Computed values

LaZnGa2Al4 (space group P4/mmm) | vdW-DF-C09 (remark: doubtful) | density of states within about 0.2 eV of the Fermi energy: 0.343 states/eV per atom
PO2 (space group P21/c) | r2SCAN+D3(BJ) | cell volume per atom: 12.3 Å^3/atom
CoNi5Al (space group I4mm) | EAM (force field) (remark: doubtful: it relaxed to a cell whose proportions differ from the given one's by over 8%) | cell volume per atom: 11.6 Å^3/atom
ThRhAs (space group P-42m) | DFT (r2SCAN) | energy per atom referenced to the F-43m atomic arrangement: 439.4 meV per atom
CoIn2 (space group Fddd) | DFT (r2SCAN) (remark: doubtful: it includes the strain energy of another functional's geometry) | E_f: 0.07 eV atom⁻¹
Cu2CdSiSe3Te (space group Cm) | HSE03 | calculated minimum direct band gap: 1.211 eV | hole eff. mass (directional harmonic avg.): 0.343 m₀
ScPt2Zn (space group P4/mmm) | MACE-MPA-0 (machine-learned potential) | cell volume per atom: 16.1 Å^3/atom
Cs2CrOBr5 (space group I4mm) | ωB97X | calculated band gap: 6.27 eV
MnFeB8 (space group P2/m) | SCAN+rVV10 | density of states within about 0.2 eV of the Fermi energy: 0.164 states/eV per atom | DOS spin polarization near E_F: -33.23 % | maximum local spin moment: 0.718 Bohr magnetons
MgCdZn2S4 (space group I-42m), +2.25% (001) biaxial strain, out-of-plane dimension fixed | hybrid DFT (HSE06) | electron effective mass m*: 0.21 m₀
C10H6B2F4N4 (space group C2/m) | rVV10 | cell volume per atom: 10.3 Å^3/atom [experimental value: volume = 11.02 Å³/atom (295 K, diffraction)]
tetrabasic lead sulfate (Pb5SO8), biaxially strained by -2% in the (001) plane | PET-OMAD-S (machine-learned potential) | elastic strain energy: 2.590 meV per atom | mean in-plane stress (negative in compression): -1.237 GPa
Ba3Te2O9 (space group R-3m) | TASK (remark: doubtful) | hole eff. mass (directional harmonic avg.): 1.715 m₀
Cs4Pb4I3Cl9 (space group Pm), +3% biaxial strain in the (100) plane | DFT (r2SCAN) | lattice parameter along the a axis: 9.270 Å | lattice constant b: 4.685 Å | c-axis length: 17.72 Å | D_calc: 4.449 g cm⁻³ | average nearest-neighbor distance: 3.037 Å | shortest Pb–neighbor distance in the first coordination shell: 2.721 Å
MgZn3SeTe3 (space group P3m1) | hybrid DFT (HSE06) | cell volume per atom: 28.6 Å^3/atom
MgNi2Te3 (space group P6322), +1.6% (0001) biaxial strain, out-of-plane dimension fixed | MGGAC | density of states within about 0.4 eV of the Fermi energy: 0.599 states/eV per atom